MACE-MPA-0 (machine-learned potential) predicts that Sr2ZrRuO6 (space group I4/m) (remark: doubtful: the cell and its end members may not have kept one structure) has an energy of mixing from SrRuO3 and SrZrO3 in the I4/mcm structure of -8.045 meV/atom. DFT (PBEsol) gives the (100) surface of CoPtGeSi (space group P21) (9.6 Å film) a density of states within about 0.2 eV of the Fermi level of 0.554 states/eV per atom. rSCAN gives Ir3Te2Se4 (space group Cm) (remark: doubtful: it includes the strain energy of another functional's geometry) an energy of formation of -0.4 eV per atom. DFT (PBEsol) gives a (111)-oriented surface of fluorite-type AuGa2 (7.0 Å thick) a calculated band gap of 0.0 eV. Measurements on bulk AuGa2 (CaF2 type, Fm-3m) find a band gap of 0 eV (a metal, no gap). DFT (PBEsol) gives a (001)-oriented surface of scheelite-type YAsO4 (space group I41/a) (11.1 Å thick) an ionization potential of 7.4 eV. r²SCAN+rVV10 predicts that a neutral In vacancy (next to 4 As) in InGaPAs (space group P3m1) (32-atom cell) (remark: doubtful: the moment doesn't fit the electron count, so bands are partly filled on this k-mesh) has a calculated widest gap near the Fermi level of 0.269 eV and a calculated gap between filled and empty levels of 0.000 eV. PBE+D3(BJ) gives a two-dimensional (2D) nanosheet of Hf3S4Se2 (space group C2/m) (layer count 2) an electron affinity of 5.1 eV. r2SCAN meta-GGA predicts that Rh2Sn (space group Pnma) has a density of states within about 0.4 eV of the Fermi level of 0.672 states/eV per atom. HSE06@PBE gives a (110) surface slab of InAs (thickness ~9 Å, Sb replacing the outermost As atoms) an electron affinity of 3.6 eV. DFT (PBEsol) gives a (11-20)-oriented surface of PbAl2HfO6 (space group P-3m1) (7.0 Å thick) an ionization potential of 4.7 eV. DFT (PBEsol) predicts that Pt incorporated on the Ni sublattice (site 2 of 4) in Fe2Ni3Zn (space group P4/mmm) (8.33% Pt-doped) has a density of states within about 0.4 eV of the Fermi level of 0.701 states/eV per atom, a spin polarisation near the Fermi level of -32.53 %, a net spin moment of the cell of 26.06 μB and a largest spin moment on one atom of 2.634 μB. SevenNet-0+D3(BJ) (machine-learned potential) predicts that Y3In3Ga2N8 (space group Cm) has an energy of formation of -0.7 eV per atom. DFT (PBEsol) gives a neutral S vacancy defect in a sheet of ordered InSe0.5S0.5 (calculated in a cell of 36 atoms) a height between the outermost atoms of 5.478 Å, a mean outward shift of the defect site's first shell of neighbours of -0.249 Å and a largest shift of a host atom of 0.283 Å. PBE0@PBE predicts that the (110) surface of rock-salt SrTe (space group Fm-3m) (11.9 Å film) has an electron affinity of 2.0 eV. As measured, SrTe (Fm-3m) has an electron affinity of 2.4 eV (temperature dependence of conductivity and thermionic emission). DFT (PBE) gives a (100)-oriented surface of WMnAs (space group P4/nmm) (7.5 Å thick) (remark: doubtful) a work function of 4.7 eV. DFT (PBE) predicts that a (110)-oriented surface of RuRhAl2 (space group P4/mmm) (8.5 Å thick) has a surface energy of 2.1 J/m². DFT (PBE) predicts that a neutral Te vacancy defect (site 3 of 3) in ordered W0.5Mo0.5S0.5Te1.5 (space group P3m1) (calculated in a cell of 24 atoms) has a calculated gap between filled and empty levels of 0.000 eV. DFT (PBEsol) predicts that the (010) surface of TiTaSi4 (space group Amm2) (5.3 Å film) has a surface energy of 2.1 J/m². PBE+D3(BJ) predicts that SiGeCO2 (space group C2221) has a volume of 11 Å³ per atom. LDA (VWN) gives a two-dimensional (2D) nanosheet of α-PtO2 (space group P-3m1) (layer count 4) a mean electron mass of 0.90 electron masses. DFT-LDA predicts that a two-dimensional (2D) nanosheet of ordered W0.5Mo0.5O3 (space group Amm2) (1L) (remark: doubtful) has a work function of 8.3 eV. DFT-LDA predicts that half-Heusler LiZnAs (space group F-43m) has a volume of 16 Å³ per atom. LAK gives a (110)-oriented surface of CaC2-I (8.1 Å thick) a calculated band gap of 2.1 eV. DFT (PBEsol) predicts that the (110) surface of AuIn2 (space group Fm-3m) (4.6 Å film) (remark: doubtful) has a density of states within about 0.2 eV of the Fermi level of 0.537 states/eV per atom. Tersoff (force field) gives 2H-SiC (space group P63mc) a shear modulus (Hill average) of 183.0 GPa, a Young's modulus (Hill average) of 431.7 GPa, an energy of mixing from Si and C in the P63/mmc structure of -338.4 meV/atom, a Poisson's ratio (Hill average) of 0.179, a longitudinal speed of sound in a polycrystal of 12.07 km/s and a transverse speed of sound in a polycrystal of 7.545 km/s. As measured, SiC (phase not stated) has a shear modulus of 170 GPa (ceramic, sintered plate, average of nine points, ultrasonic pulse-echo), a Young's modulus of 430 GPa, a longitudinal speed of sound of 12099 m/s, or 12.099 km/s (ceramic) and a transverse speed of sound of 7.27 km/s (approximate). As measured, SiC (α, P63mc) has a Poisson's ratio of 0.16 (ceramic, 1% voids, 3.177 g/cm3). PBE+D3(BJ) gives WSTe (space group R3m) a lattice constant a of 3.327 Å and a lattice constant c of 19.31 Å. DFT-LDA gives a two-dimensional (2D) nanosheet of ordered W0.5Mo0.5Se2 (space group Pmma) (layer count 4) (remark: doubtful) a mean electron mass of 0.75 electron masses. PET-OMAD-S (machine-learned potential) predicts that a (11-20)-oriented surface of ordered Sn0.5Ge0.5Se0.5Te0.5 (space group R3m) (4.2 Å thick) has a surface energy of 0.3 J/m². DFT (PBE) gives a two-dimensional (2D) nanosheet of Ta4ZnNiSe10 (remark: doubtful) a work function of 4.7 eV. DFT (PBEsol) gives ZrTi2 (space group P6/mmm) a lattice constant a of 4.653 Å, a lattice constant c of 2.975 Å, a density of 5.567 g/cm³, a mean distance to the nearest neighbour of 2.782 Å and a shortest distance between two atoms of 2.686 Å. DFT (PBEsol) predicts that Pb substituting for Ga in Li2AuGa (space group F-43m) (25% Pb) has a density of states within about 0.4 eV of the Fermi level of 0.273 states/eV per atom. DFT (PBE) gives a neutral N vacancy defect in GaAlNAs (space group P3m1) (calculated in a cell of 36 atoms) a density of states within about 0.4 eV of the Fermi level of 0.202 states/eV per atom.